crystal; symmetry; system; functional; remark; result; experiment
SiO2; Ia-3d; -; GGA-PBEsol; without LO-TO splitting; maximum zone-center phonon frequency (no LO-TO splitting) 1191 1/cm; SiO2 (P42/mnm): highest zone-centre phonon 966.2 cm⁻¹ (Raman)
SrCa2Sn4; Immm; -; AM05; -; average DOS within approximately ±0.2 eV of the Fermi level 0.461 states/eV per atom; -
Ti3Ge; Pm-3n; -; GGA-PBEsol; -; V/N 15 Å3/atom; -
InGaB2N4; P3m1; -; GGA-PBEsol; -; "isotropic aggregate V_P 7.265 km s⁻¹; polycrystalline transverse sound velocity 3.421 km s⁻¹; Debye temperature from elastic wave velocities 543.1 K"; -
Ti3S4Te2; P-3m1; -2.25% equibiaxial strain in (0001), other strain components zero; r2SCAN+D3(BJ); -; "average DOS within approximately ±0.2 eV of the Fermi level 0.359 states/eV per atom; energy difference ΔE with respect to the unstrained lattice 11.01 meV/atom; mean in-plane normal stress in the tension-positive convention -3.674 GPa"; -
La2Ti2O5Se2; I4/mmm; -; MACE-MPA-0+D3(BJ) (machine-learned potential); -; "c44 40.12 GPa; polycrystalline Poisson's ratio ν (Hill average) 0.301; isotropic aggregate V_P 5.863 km s⁻¹; polycrystalline transverse sound velocity 3.126 km s⁻¹; Debye temperature from elastic wave velocities 407.1 K"; -
CrFe3; Pm-3n; -; r²SCAN; doubtful; "length of lattice vector a 4.598 Å; crystal density 7.498 g/cm3; average nearest-neighbor distance 2.367 Å"; -
MoMnAs; P4/nmm; +3% uniaxial strain along [100]; GGA-PBEsol; -; V/N 15 Å3/atom; -
Co5Al; P-62m; +1% biaxial strain in the (0001) plane; MS-PBEl; -; "average DOS within approximately ±0.2 eV of the Fermi level 0.796 states/eV per atom; spin polarization ratio near the Fermi energy -56.24 %; largest atomic spin magnetic moment 1.675 μB"; -
monoclinic CBr4; C2/c; 6 GPa; rVV10; -; min. optical phonon freq. at Γ (imag. as negative) 26.98 1/cm; -
CaBi2TiO6; R3; 8 GPa; AM05; doubtful; hole effective mass m_h* harmonically averaged over directions 1.851 m₀; -
ordered InBr0.8I0.2; C2/m; applied [001]–[010] shear of +1.2%; r²SCAN; doubtful; electron band mass 0.28 m₀; -
Ba2C2I; C2/c; -; r²SCAN; -; average DOS within approximately ±0.2 eV of the Fermi level 0.452 states/eV per atom; -
Ni6AgAl2; Fmmm; -; HSE; doubtful: it relaxed to a cell whose proportions differ from the given one's by over 8%; computed electronic band gap 0.0 eV; -
RbCdSbCl6; P312; +2.4% biaxial strain in the (0001) plane, other dimensions held; ωB97X; -; computed lowest direct band-gap energy E_dir 8.746 eV; -
Al4N2PAs; R3m; (11-20)-plane biaxial strain: +3.6%; r²SCAN; -; strain perpendicular to the (11-20) plane -2.239 %; -